First-principles data

compound, space group, system, method, remark, computed electronic band gap [eV], experiment
alpha-lead(II) oxide, P4/nmm, -, RPBE, -, 1.38, "band gap = 1.96 eV (α, direct)"
(100) theta-alumina surface, -, 17.2 Å thick film, HSE06@PBE, -, 6.10, "bulk Al2O3 (θ, C2/m): band gap = 7.4 eV"
Nb2VSn, Ama2, -, PBE, -, 0.00, -
(100) LaSiGeTaO8 surface, I-4m2, 10.4 Å thick film, HSE06@PBE, -, 4.43, -
FeAlF5, Immm, "(100) surface, 9.0 Å film", RPBE, doubtful: so small a gap may close between the k-points, 0.06, -
GeSi3, Cmcm, -, mBJ, -, 1.07, -
(110) rocksalt calcium telluride surface, -, 8.9 Å thick film, HSE06, -, 2.44, bulk CaTe (Fm-3m): optical gap = 4.1 eV
(11-20) Na3As-type lithium phosphide surface, -, 10.6 Å thick film, rev-vdW-DF2, -, 0.97, -
(11-20) Cd2AsBr surface, P3m1, 4.5 Å thick film, PBE, -, 1.82, -
Fe3GeC, Pm-3m, -, PBE, -, 0.00, -
(010) In2GaAl3P3As3 surface, Cm, 12.1 Å thick film, HSE06, -, 1.86, -
Na4Mg4Sb3P, Cm, -, PBEsol, -, 0.42, -